First-principles data

orthorhombic P2ScY2Zr (space group Immm), +1.6% biaxial strain in the (001) plane by LDA → atomic volume 20.0 Å³/atom
rhombohedral Ge3Sn (space group R-3m), +2% uniaxial strain along [11-20] by HSE12 → atomic volume 26.0 Å³/atom
tetragonal Rh4RuTi5 (space group P4/mmm) by optB88-vdW → atomic volume 14.8 Å³/atom
rhombohedral Nb2W5 (space group R-3m), +1% biaxial strain in the (0001) plane by HSE06 → atomic volume 16.4 Å³/atom
orthorhombic CuRuY (space group Imma) by PBEsol → atomic volume 16.5 Å³/atom
tetragonal Ga2La3 (space group I4/mmm) by MS0 → atomic volume 27.5 Å³/atom
rhombohedral InSb2ScTe6 (space group R3m) by r2SCAN+rVV10 → atomic volume 31.8 Å³/atom
tetragonal Ga2MgSb4Si (space group I-42m) by PET-OMat-S+D3(BJ) (machine-learned potential) → atomic volume 29.3 Å³/atom
cubic Cl6Cs2LiTl (space group Fm-3m), +1.5% biaxial strain in the (001) plane by PBEsol → atomic volume 28.0 Å³/atom
hexagonal AsMo (space group P-6m2) by rMS-RPBEl → atomic volume 16.0 Å³/atom
tetragonal InNdOSe2 (space group P4/nmm), at 3 GPa by PBEsol → atomic volume 20.2 Å³/atom
orthorhombic MoSi6Zr2 (space group C222) by r²SCAN → atomic volume 15.4 Å³/atom
Mo2NiSi2 (space group P4/mbm) by r2SCAN+rVV10 → atomic volume 13.2 Å³/atom
orthorhombic OsSeTe (space group Pmn2_1) by PET-OMat-S (machine-learned potential) → atomic volume 21.3 Å³/atom
FeNiP (space group P-62m) by HSE06 (remark: doubtful) → atomic volume 11.8 Å³/atom
Mg5Cu3 (space group Cmmm) by PET-OMat-S (machine-learned potential) → atomic volume 17.0 Å³/atom
tetragonal Ag2I4Te (space group I4/m), -0.8% biaxial strain in the (100) plane by r2SCAN+D3(BJ)-ATM → atomic volume 35.3 Å³/atom
NiSnF6 (space group R-3) by r²SCAN → atomic volume 12.9 Å³/atom; vs experiment: volume 13.18 Å³/atom (diffraction)
hexagonal NbS (space group P-6m2) by LDA → atomic volume 14.9 Å³/atom; vs experiment: volume 15.55 Å³/atom (diffraction)
rhombohedral N4Zr3 (space group R-3m), -0.8% biaxial strain in the (0001) plane by PET-OMAD-S (machine-learned potential) → atomic volume 11.9 Å³/atom; vs experiment: unstrained N4Zr3 (I-43d): volume 10.94 Å³/atom (diffraction)
SrMg2P2 (space group I4/mmm) by PBEsol → atomic volume 22.0 Å³/atom
La2Cu2Zn (space group Immm) by r²SCAN → atomic volume 21.8 Å³/atom
MoPtAl2 (space group P4/mmm) by PBEsol → atomic volume 14.4 Å³/atom
monoclinic CdHg2S5SeZn3 (space group Cm) by PET-MAD-S 1.6+D3(BJ) (machine-learned potential) → atomic volume 22.6 Å³/atom